Formula; Space group; Method; Result; observed
ScNbAl2; #123; r2SCAN meta-GGA; "Sc 3d contribution to N(EF) in states per eV per Sc atom 0.90; Nb 4d contribution to N(EF) in states per eV per Nb atom 1.06; Al 3p contribution to N(EF) in states per eV per Al atom 0.36"; -
YbAuIn; P-62m; r2SCAN meta-GGA; "spectral width of the hyperbolic regime 0.00 eV; average interband dielectric loss factor ε″ over the 800–2500 nm band 41"; -
Sr5Al5Bi; P-6m2; r2SCAN meta-GGA; "average QTAIM atomic volume of Sr 22.4 Å³; average QTAIM atomic volume of Al 29.1 Å³; average QTAIM atomic volume of Bi 63.5 Å³"; -
PSF3; #14; r²SCAN+rVV10; "zz component of the P electric-field-gradient tensor in its principal axis system -7.99 ×10²¹ V/m²; EFG asymmetry (P) 0.02; zz component of the S electric-field-gradient tensor in its principal axis system 18.1 ×10²¹ V/m²; EFG asymmetry (S) 0.03; S quadrupolar coupling magnitude 30.4 MHz; max. NQR freq. (S) 15.2 MHz"; -
Ni2PtIn; #123; r2SCAN meta-GGA; bulk elastic modulus 184 GPa; -
Sc3Zn3In2; Cmcm; r2SCAN meta-GGA; cell volume per atom 20.0 Å³ per atom; -
Rb2YPuO6; Fm-3m; r²SCAN+U; "Pu 5f PDOS per atom integrated over occupied states 4.7; barycentre of the filled part of the Pu 5f band referenced to the valence band edge Ev -1.72 eV; O 2p PDOS per atom integrated over occupied states 4.7; barycentre of the filled part of the O 2p band referenced to the valence band edge Ev -1.61 eV"; -
Sr3Al11; #71; r2SCAN meta-GGA; bulk elastic modulus 56 GPa; -
YMgCuAu; F-43m; r2SCAN meta-GGA; "ħω_p (intraband, unscreened) 5.85 eV; lowest plasmon excitation energy 12.01 eV; plasmonic figure of merit −ε′/ε″ at 633 nm 1.5; opaque-surface solar absorptance α_sol 30 %; visible light transmittance of a 10 nm film 59 %; average interband dielectric loss factor ε″ over the 800–2500 nm band 28"; -
Y2MnC4; #2; r2SCAN meta-GGA; "zz component of the Mn electric-field-gradient tensor in its principal axis system 7.88 ×10²¹ V/m²; EFG asymmetry (Mn) 0.40; Mn quadrupolar coupling magnitude 62.9 MHz; max. NQR freq. (Mn) 18.3 MHz"; -
Ni3IrTe8; #12; r²SCAN+rVV10; "imaginary part of the interband dielectric function at 0.5 eV 72; imaginary part of the interband dielectric function at 0.75 eV 46; imaginary part of the interband dielectric function at 1 eV 36; imaginary part of the interband dielectric function at 1.25 eV 33; imaginary part of the interband dielectric function at 1.5 eV 28; imaginary part of the interband dielectric function at 2 eV 20"; -
Cs2BrClF8; #71; r2SCAN meta-GGA; E_f -1.66 eV atom⁻¹; -
LaRuGe2Si; #107; r2SCAN meta-GGA; bulk resistivity times mean free path along the axis where the product is largest 21.9 ×10⁻¹⁶ Ω m²; -
Y2Zn; #62; r2SCAN meta-GGA; "elastic tensor component C11 72.3 GPa; elastic tensor component C12 42.0 GPa; elastic tensor component C13 42.0 GPa; elastic tensor component C22 95.3 GPa; elastic tensor component C23 29.5 GPa; elastic tensor component C33 94.9 GPa"; -
Th11Ru12C18; #217; r2SCAN meta-GGA; cell volume per atom 15.4 Å³ per atom; volume = 15.21 Å³/atom (diffraction)
C13H10CdFNO5; #2; r²SCAN+rVV10; E_f -0.46 eV atom⁻¹; -
Zr3CoN; #63; r2SCAN meta-GGA; DOS(EF) 0.43 per eV per atom; -
GaCrF4; #15; r²SCAN+U; "Ga 4s PDOS per atom integrated over occupied states 1.8; barycentre of the filled part of the Ga 4s band referenced to the valence band edge Ev -1.93 eV; Ga 4p PDOS per atom integrated over occupied states 0.6; barycentre of the filled part of the Ga 4p band referenced to the valence band edge Ev -3.96 eV; Cr 3d PDOS per atom integrated over occupied states 3.9; barycentre of the filled part of the Cr 3d band referenced to the valence band edge Ev -3.62 eV"; -
AgZrCl6; #12; r²SCAN+rVV10; "me* along [101] 3.9 mₑ; electron effective mass along the b axis 5.6 mₑ"; -
Sr2Zn3InGe4; #115; r2SCAN meta-GGA; "elastic tensor component C11 84.1 GPa; elastic tensor component C12 64.4 GPa; elastic tensor component C13 30.3 GPa; elastic tensor component C33 126 GPa; elastic tensor component C44 38.5 GPa; elastic tensor component C66 25.6 GPa"; -
DyPtGe; #62; r2SCAN meta-GGA; "ε1 at 633 nm 2.9; Im(ε) at 633 nm 14"; -
Sr(OH)I; #62; r2SCAN meta-GGA; "Pugh's ductility index (B/G) 2.01; longitudinal sound velocity vL 3.17 km s⁻¹; transverse wave speed cT 1.74 km s⁻¹; average sound velocity 1.93 km s⁻¹; θD 205 K; minimum lattice thermal conductivity 0.47 W/(m·K)"; -
CsIn2MoF8; #2; r²SCAN+U; hole effective mass mh* at 14° to the [1−10] axis 30 mₑ; -
Mo3Zn3N; #227; r2SCAN meta-GGA; cell volume per atom 12.7 Å³ per atom; -
AgPdSbTe3; #62; r²SCAN+rVV10; "plasma frequency ωp 1.51 eV; rms electron group velocity at EF 3.78 ×10⁵ m/s; resistivity–mean free path product (ρλ) 90.4 ×10⁻¹⁶ Ω m²; lowest plasma frequency ωp 1.12 eV; ħω_p (max) 1.86 eV; figure of merit ρλ along the optimal transport axis 61.9 ×10⁻¹⁶ Ω m²"; -
AgCrTiS4; #8; r2SCAN meta-GGA; "zz component of the Ag electric-field-gradient tensor in its principal axis system -2.35 ×10²¹ V/m²; EFG asymmetry (Ag) 0.07; zz component of the Cr electric-field-gradient tensor in its principal axis system 1.00 ×10²¹ V/m²; EFG asymmetry (Cr) 0.43; Cr quadrupolar coupling magnitude 3.64 MHz; max. NQR freq. (Cr) 1.88 MHz"; -
CaZn2GaSi; #119; r2SCAN meta-GGA; "CIE L* 81; redness (a*) 3; CIELAB b* 3; chroma C* 5"; -
AgBiP2O7; #14; r2SCAN meta-GGA; "electron DOS mass mde 0.84 mₑ; effective density of states in the conduction band at 300 K 1.9e+19 cm⁻³; CB1–CB2 separation 0.19 eV; effective mass (holes) 15 mₑ; m*_DOS,h 7.8 mₑ; Nv at 300 K 5.5e+20 cm⁻³"; -
Pb2(C2O4)Cl2; C2/m; r2SCAN meta-GGA; "elastic tensor component C11 70.4 GPa; elastic tensor component C12 19.3 GPa; elastic tensor component C13 26.7 GPa; elastic tensor component C22 69.8 GPa; elastic tensor component C23 18.3 GPa; elastic tensor component C33 58.2 GPa"; -
Hf2Zr3Rh3; #71; r2SCAN meta-GGA; E_f -0.60 eV atom⁻¹; -
Ba3Zn5Sc2O11; #216; r2SCAN meta-GGA; "O 2p PDOS per atom integrated over occupied states 5.3; barycentre of the filled part of the O 2p band referenced to the valence band edge Ev -2.11 eV"; -
C6H14N8O10S; #15; r²SCAN+rVV10; conduction-band effective mass 11.00 mₑ; -